Ba<sub>2</sub>SnPbO<sub>6</sub> (P4/mmm), at 4 GPa by BLYP → calculated electronic band gap 0.00 eV
rock-salt LuS (Fm-3m) by PET-OMAD-S (machine-learned potential) → mean atomic volume 18.8 Å^3/atom [observed: volume 19.12 Å³/atom (diffraction)]
YNi<sub>2</sub>Ge (Pnma) by GGA-PBE → a-axis length 7.140 Å, b 6.504 Å, unit cell dimension c 5.496 Å
LaGdV<sub>2</sub>O<sub>8</sub> (I-4m2) by MACE-MPA-0 (machine-learned potential) → bulk modulus 114 GPa
L21 Ni<sub>2</sub>CuSn by GGA-PBE → density of states within about 0.2 eV of the Fermi energy 0.538 states/eV per atom, average band velocity magnitude at E<sub>F</sub> 6.244 10⁵ m/s
Pd3Cu (I4/mmm) by GGA-PBEsol → mean atomic volume 13.8 Å^3/atom
NiAs-type MoN (P63/mmc), -1% uniaxial strain along [1-100] by DFT-LDA → a-axis length 2.801 Å, unit cell dimension c 5.625 Å, calculated density 9.495 g/cm^3, ⟨d<sub>NN</sub>⟩ 2.146 Å, shortest N–X distance (X in the first shell) 2.146 Å, maximum distance from N to its first-shell neighbors 2.148 Å [observed: unstrained MoN (hexagonal): density 9.2 g/cm³ (298 K)]
Tl4MnInF9 (Pmc21) by PBE+U → a-axis length 7.168 Å, b 10.94 Å, unit cell dimension c 7.089 Å
CsCl-type RuAl, -2.4% biaxial strain in the (001) plane by MACE-MPA-0 (machine-learned potential) (remark: without LO-TO splitting) → highest phonon wavenumber at q = 0 (without LO–TO splitting) 318 1/cm
ordered AlAs<sub>0.5</sub>P<sub>0.5</sub> (P3m1) by PBE0 → calculated lowest direct band-gap energy E<sub>dir</sub> 3.401 eV
Sr<sub>2</sub>H<sub>3</sub>I (P-3m1), +1% uniaxial strain along [1-100] by HSE06@PBE → calculated electronic band gap 3.04 eV
BaAg2SnS4 (I222) by GGA-PBE → mean atomic volume 26.2 Å^3/atom [observed: volume 24.78 Å³/atom (diffraction)]
Ca<sub>3</sub>Ag<sub>3</sub>PSb<sub>2</sub> (P-6), on the lattice of Ca3Ag3PAs2 by PBE+rVV10L → calculated electronic band gap 0.00 eV
Pb<sub>2</sub>InNbO<sub>6</sub> (P4/mmm) by PBEsol+U (remark: doubtful) → hole conductivity effective mass (directional harmonic mean) 0.686 m₀
HfN (P6<sub>3</sub>/mmc), -1% biaxial strain in the (0001) plane by GGA-PBEsol (remark: doubtful) → average band velocity magnitude at E<sub>F</sub> 5.002 10⁵ m/s
HfMnB (P-62m) by GGA-PBEsol → net magnetic moment μ 0.48 Bohr magnetons per atom
tetragonal TlS (I4/mcm), at 2 GPa by PET-OMat-S (machine-learned potential) → mean atomic volume 25.8 Å^3/atom [observed: TlS (I4/mcm) at ambient pressure: volume 25.76 Å³/atom (diffraction)]
BC<sub>2</sub>As (Pmm2) by PET-MAD-S 1.6 (machine-learned potential) → mean atomic volume 9.1 Å^3/atom
wurtzite CdO (P63mc) by GGA-PBE → mean atomic volume 17.0 Å^3/atom [observed: CdO (Fm-3m): volume 12.95 Å³/atom (diffraction)]
Mo2Nb2S7Se (P3m1) by PBE+D3(BJ) → calculated density 5.168 g/cm^3, ⟨d<sub>NN</sub>⟩ 2.443 Å, a-axis length 3.237 Å, unit cell dimension c 24.11 Å, average distance from the Nb site to its 6 nearest neighbors 2.478 Å
NaCl by GW (G0W0 from PBE) → calculated electronic band gap 8.21 eV [observed: band gap 9.0 eV (approximate value)]
L10 NiFe (P4/mmm), +1.2% biaxial strain in the (001) plane by MACE-MPA-0 (machine-learned potential) → mean atomic volume 11.5 Å^3/atom [observed: unstrained NiFe (P4/mmm): volume 11.49 Å³/atom (diffraction)]
Sb2Te3, sheet, +1% biaxial strain in its plane by HSE06@PBE (remark: doubtful: the step to a band edge, which was taken from another method's bands, may not hold here) → calculated electronic band gap 1.01 eV
half-Heusler MnCoTe by SevenNet-l3i5 (machine-learned potential) → mean atomic volume 16.8 Å^3/atom
rutile PtO<sub>2</sub> (P4<sub>2</sub>/mnm) by GGA-PBEsol (remark: doubtful) → mean atomic volume 10.8 Å^3/atom
BaSrHf2O6 (Pmm2), +3% biaxial strain in the (100) plane by GGA-PBE (remark: doubtful) → CBM effective mass 0.60 m₀
HfNbN<sub>2</sub> (P2/m) by AM05 (remark: doubtful: it includes the strain energy of another functional's geometry) → configurational energy (C2/m ordering taken as zero) 40.76 meV/atom
MgO (Fm-3m), at 3 GPa by GW (G0W0 from PBE) → calculated lowest direct band-gap energy E<sub>dir</sub> 7.550 eV [observed: MgO (Fm-3m) at ambient pressure: band gap 7.7 eV (direct, optical)]
Ba<sub>3</sub>ZrSn<sub>2</sub>O<sub>9</sub> (P4/mmm), at 6 GPa by GGA-PBEsol → mean atomic volume 13.8 Å^3/atom
ordered Ge<sub>0.25</sub>Si<sub>0.75</sub>O<sub>2</sub> (Cmmm), +3% biaxial strain in the (001) plane, other dimensions held by GLLB-SC → hole conductivity effective mass (directional harmonic mean) 1.691 m₀
InAlN2 (Pmc21), +2.4% biaxial strain in the (001) plane, other dimensions held by GGA-PBE → lowest q = 0 optical phonon frequency ν<sub>opt</sub> (minus sign if imaginary) 95.77 1/cm
La<sub>4</sub>Y<sub>2</sub>O<sub>9</sub> (C2/m) by MACE-MPA-0 (machine-learned potential) → mean atomic volume 15.7 Å^3/atom